DFT results

When ordered In0.8Ga0.2N (I-4, tetragonal) is calculated with PET-OMat-S (machine-learned potential), the average volume per atom is 15 Å^3/atom. When PbCdLa (P6_3mc, hexagonal) is calculated with PET-MAD-S 1.6 (machine-learned potential), the formation energy from the elements is -0.6 eV atom⁻¹. We ran DFT (PBEsol) on Rb3Cs3Cd6AsP5 (P31m) (-2.25% uniaxial strain along [1-100], other dimensions held) and found that its calculated E_g^dir is 0.168 eV. We ran DFT (r2SCAN) on AlNiRh (P3m1, trigonal) (remark: doubtful) and found that its Hill-averaged shear modulus G_H is 91.23 GPa, its Hill Young's modulus E_H is 233.2 GPa, its c11 is 300.9 GPa, its c12 is 117.5 GPa, its c13 is 96.74 GPa and its c33 is 352.6 GPa. When Nb4Si2BC (P312, trigonal) is calculated with MACE-MPA-0 (machine-learned potential), the bulk elastic modulus is 152 GPa. We ran hybrid DFT (HSE06) on Zn3As2 (P-3m1, trigonal) (remark: doubtful: it includes the strain energy of another functional's geometry) and found that its formation energy from the elements is -0.1 eV atom⁻¹. Experiment gives Zn3As2 (phase not stated) a formation enthalpy of -133.89 kJ/mol (single crystal, 298.15 K). When kesterite-type ZnCu2GeS4 (ε_[110] = -3%, uniaxial) is calculated with DFT (PBEsol), the energy at which optical absorption first reaches 10 per micrometre is 1.486 eV, the R(589 nm) is 27.75 %, the index of refraction at 589 nm is 2.881, the k (589 nm) is 0.942, the index of refraction at 193 nm is 2.500 and the k (193 nm) is 2.141. As measured, unstrained ZnCu2GeS4 (I-4) has a refractive index of 2.65 (at 886 nm, variable-angle spectroscopic ellipsometry). When ordered Cd0.75Zn0.25S (R-3m, rhombohedral) (under 8 GPa pressure) is calculated with DFT (PBEsol), the average volume per atom is 17 Å^3/atom. We ran DFT (r2SCAN) on Sr (Im-3m, cubic) (biaxially strained by +1.5% in the (111) plane) and found that its DOS within ~0.2 eV of E_F is 1.595 states/eV per atom, its ⟨v_F⟩ is 2.973 10⁵ m/s, its E(ε) − E(0) is 1.997 meV/atom and its average in-plane normal stress (+ tensile, − compressive) is 0.385 GPa. We ran DFT (r2SCAN) on SnV2 (I4/mmm, tetragonal) and found that its a is 3.257 angstrom, its lattice constant c is 8.882 angstrom, its calculated density is 7.774 g cm⁻³ and its mean nearest-neighbour distance is 2.644 angstrom. We ran MACE-MPA-0 (machine-learned potential) on Ti2TaMo5 (P4/mmm) and found that its average volume per atom is 16 Å^3/atom. When AlInPSb (P-4m2, tetragonal) is calculated with PET-OMAD-S (machine-learned potential), the Hill-averaged shear modulus G_H is 26.99 GPa, the Hill Young's modulus E_H is 70.02 GPa, the c11 is 101.7 GPa, the c12 is 25.42 GPa, the c13 is 44.91 GPa and the c33 is 83.48 GPa. We ran vdW-DF2 on HfSnSe4 (P-42c, tetragonal) and found that its R(589 nm) is 27.25 %, its index of refraction at 589 nm is 2.995, its k (589 nm) is 0.712, its index of refraction at 193 nm is 1.489 and its k (193 nm) is 1.592. We ran DFT (r2SCAN) on Be5Hg2S7 (I-4m2, tetragonal) and found that its formation energy from the elements is -0.9 eV atom⁻¹. We ran PET-OMAD-S (machine-learned potential) on Ru2ScZr2Mg (P4mm, tetragonal) and found that its average volume per atom is 18 Å^3/atom. We ran DFT (r2SCAN) on La5Si4 (C2/m, monoclinic) and found that its DOS within ~0.2 eV of E_F is 0.762 states/eV per atom. When VTi2S4Te2 (P3m1, trigonal) is calculated with optPBE-vdW, the DOS within ~0.2 eV of E_F is 0.714 states/eV per atom, the DOS spin polarization near E_F is 7.08 % and the highest spin magnetic moment among all atomic sites is 0.813 Bohr magnetons. We ran DFT (LDA) on AsCl5 (P2_1/c, monoclinic) (in the unit cell of SbCl5) and found that its electron effective mass m* is 1.41 m_e. When PbSnIn2Cu8Sb4 (Cmmm, orthorhombic) (in the unit cell of Au8In2SnPbSb4) is calculated with hybrid DFT (HSE06), the calculated E_gap is 0.0 eV. When ordered Si0.5Ge0.375Sn0.125 (Pmm2, orthorhombic) (biaxially strained by +4.5% in the (010) plane) is calculated with DFT (PBEsol), the E(ε) − E(0) is 44.58 meV/atom and the average in-plane normal stress (+ tensile, − compressive) is 6.487 GPa. When In2Au5Co (Pmm2, orthorhombic) is calculated with MACE-MPA-0 (machine-learned potential), the formation energy from the elements is 0.0 eV atom⁻¹. When AlGa3N3P (Ima2, orthorhombic) is calculated with MACE-MPA-0+D3(BJ) (machine-learned potential), the average volume per atom is 13 Å^3/atom. When MoCrV4 (Cmmm, orthorhombic) is calculated with r2SCAN+rVV10, the DOS within ~0.2 eV of E_F is 1.112 states/eV per atom. We ran r2SCAN+rVV10 on Re2Nb2S7Te (Pm, monoclinic) and found that its hole effective mass (harmonic mean over directions) is 1.173 m_e.